First-principles data

We ran HSE06 hybrid DFT on LaHf₂Cu₃In₆ (C2/m) and found that its calculated band gap is 0.00 eV. We ran HSE06+D3(BJ) on TiSn₂S₃Se₃ (P3m1) and found that its calculated band gap is 1.01 eV. When La3AuN3 (P4/mmm) is calculated with HSE06 hybrid DFT, the calculated band gap is 0.00 eV. When InSbO₄ (Cmcm) is calculated with DD-PBE0, the calculated band gap is 3.51 eV. We ran HSE06 hybrid DFT on Sr₂LaAgF₈ (I4/mmm) and found that its calculated band gap is 5.51 eV. We ran M06-HF on AlGaN2 (R3m) (+1.6% biaxial strain in the (0001) plane) (remark: doubtful: the k-points may have missed a band edge, or a crossing of bands) and found that its calculated band gap is 10.17 eV. We ran HLE16 on Ca₄H₆BrCl (C2/m) and found that its calculated band gap is 2.12 eV. When MgY₂HfO₆ (R3̄) is calculated with DD-RSH-CAM, the calculated band gap is 7.28 eV. We ran mBJ on Cu₂InScO₄ (P2/m) (at the lattice parameters of Cu₂InAlO₄) and found that its calculated band gap is 1.90 eV. We ran DD-r2SCANH on NaCaSeCl (R3m) and found that its calculated band gap is 4.77 eV. When InSnO₃ (P3̄1m) is calculated with HSE06+D3(BJ), the calculated band gap is 2.41 eV. Experimentally, MgTe (β, wurtzite, P63mc) at ambient pressure has a band gap of 3.49 eV (direct). We ran sX-LDA on wurtzite MgTe (P = 4 GPa) and found that its calculated band gap is 3.42 eV. In experiments on V2O3 (monoclinic, C2/c), the optical gap is 0.66 eV (low-temperature insulating phase). We ran BLYP on corundum-type V2O3 (R-3c) and found that its calculated band gap is 0.00 eV. When Ti₄CN₂O (P2/m) is calculated with HSE12s, the calculated band gap is 0.00 eV. We ran HSE06 hybrid DFT on Y2SnS4 (C2/m) and found that its calculated band gap is 1.56 eV. We ran N12-SX on Au₂AsPO₈ (C2) and found that its calculated band gap is 3.82 eV. When GaP (P63mc) is measured, the band gap is 2.19 eV (nanostructure, film, 10 K, photoluminescence excitation). When hexagonal GaP ((112̄0) plane strained biaxially by -1.5%) is calculated with HSE06 hybrid DFT, the calculated band gap is 1.89 eV. We ran r2SCAN+D3(BJ) on Mg₂InN (P6₃/mmc) and found that its calculated band gap is 0.00 eV. When Y₄S₂TeSeH₄ (C2/m) (at the lattice parameters of La₄S₂TeSeH₄) is calculated with GGA-PBEsol, the calculated band gap is 1.52 eV. When Ti₂Zr₄N₃ (Cm) is calculated with LAK, the calculated band gap is 0.00 eV. When TiTaNb₄N₆ (P6̄m2) is calculated with r2SCAN+SOC, the calculated band gap is 0.00 eV. When Ta₂Hf₃VC₃ (P3m1) is calculated with r2SCAN meta-GGA, the calculated band gap is 0.00 eV. We ran HSE06 hybrid DFT on SrCaHf₂N₄ (P4mm) and found that its calculated band gap is 2.75 eV. We ran DD-RSH-CAM+SOC on Ba3P2O2Se6 (P-3m1) (-0.75% biaxial strain in the (0001) plane) and found that its calculated band gap is 2.55 eV. When Zn₃Cd₂In₂S₈ (F222) ((001) plane strained biaxially by -1.2%) is calculated with HSEsol, the calculated band gap is 2.32 eV. Measurements on SnTe (phase not stated) find a band gap of 0.3 eV (8e+20 carriers per cm³, 4.2 K, p-type, tunnelling). When rhombohedral SnTe is calculated with HSE06 hybrid DFT, the calculated band gap is 0.51 eV. We ran r2SCAN meta-GGA on CuO (F-43m) (+1.2% uniaxial strain along [110]) and found that its calculated band gap is 0.00 eV. We ran GGA-PBEsol on CrRh₂Sn (I4/mmm) ([110] axis strained uniaxially by +2%) and found that its calculated band gap is 0.00 eV. When BaMg2As2 (Fddd) is calculated with HSE06 hybrid DFT, the calculated band gap is 1.45 eV. We ran PBEsol0 on B4AsN3 (P-43m) and found that its calculated band gap is 2.25 eV. When SrMgAl₄ (P6/mmm) ([112̄0] axis strained uniaxially by +1%) is calculated with HISS, the calculated band gap is 0.00 eV. Experiment gives BaSnO3 (Pm-3m) a band gap of 2.95 eV (cubic perovskite, single crystal, optical transmission). When cubic perovskite BaSnO₃ is calculated with vdW-DF3-opt1, the calculated band gap is 0.76 eV.